compound & space group & case & functional & remark & result & experiment \\
\hline
Mg2Si & Pnma & (010) surface, 4.2 Å film & hybrid DFT (HSE06) & - & calculated smallest direct gap 0.451 eV & bulk Mg2Si (Fm-3m): smallest direct gap = 2.17 eV (roughly, at 77 K, by reflectivity) \\
SrPtO$_3$ & No. 63 & - & BEEF-vdW & doubtful & hole mass (harmonic mean over directions) 1.994 m_e & - \\
Y$_4$Se$_3$STe$_2$ & No. 5 & - & hybrid DFT (HSE06) & - & mean distance from Se to its 4 nearest neighbours 2.839 Å; mean distance from S to its 4 nearest neighbours 2.749 Å & - \\
ScZrTi2P2 & I4mm & neutral Ti interstitial, 30-atom cell, from the pure elements & DFT (LDA) & doubtful: it includes the strain energy of another functional's geometry & defect formation energy 4.29 eV & - \\